Calculated properties

DFT-LDA predicts that Se4SnV (space group P2/m) has a magnetic moment of 0.09 μB/atom. PET-OMat-S (machine-learned potential) predicts that Mg2TiSiO6 (space group R3) (-2.4% uniaxial strain along [11-20]) has a V/N of 9.5 Å3/atom. GGA-PBE gives GeHf3O8 (space group P2/m) a formation enthalpy of -3.01 eV/atom. SevenNet-0 (machine-learned potential) predicts that ordered TaGa0.5Al0.5 (space group Pmmm) (remark: doubtful: it relaxed to a cell whose proportions differ from the given one's by over 8%) has a compression modulus of 157 GPa. r²SCAN gives CsF7Fe2Rb2 (space group I4/mmm) a magnetic moment of 0.00 μB/atom. GGA-PBEsol predicts that costibite CoSbS (space group Pmn21) has a V/N of 16.5 Å3/atom. In experiments on CoSbS (Pmn21), the volume is 17.15 Å³/atom (diffraction). DFT-LDA predicts that WSTe (space group P-6m2) (+1.2% uniaxial strain along [11-20]) (remark: doubtful: it includes the strain energy of another functional's geometry) has a strain energy per atom of 2.846 meV atom⁻¹. GGA-PBEsol gives O6PbSnTi2 (space group P4/mmm) a V/N of 12.0 Å3/atom. rSCAN predicts that ordered Nb1.5Ta1.5Al (space group Pmm2) (lattice fixed to that of Nb3Mo3Al2) has a DOS within ~0.2 eV of EF of 1.289 states/eV per atom. GGA-PBE gives NbWO4 (space group Cmmm) (+0.75% uniaxial strain along [001]) a DOS within ~0.2 eV of EF of 0.504 states/eV per atom, a strain energy per atom of 0.544 meV atom⁻¹ and a uniaxial tensile stress (negative in compression) of 2.301 GPa. HSEsol gives lanthanum indate (space group Pm-3m) a calculated VBM–CBM gap of 3.17 eV. WC gives WMoN (space group P2/m) (+1.5% shear strain between [010] and [100]) a DOS within ~0.2 eV of EF of 0.552 states/eV per atom, a strain energy per atom of 0.851 meV atom⁻¹ and a stress in shear of 1.538 GPa.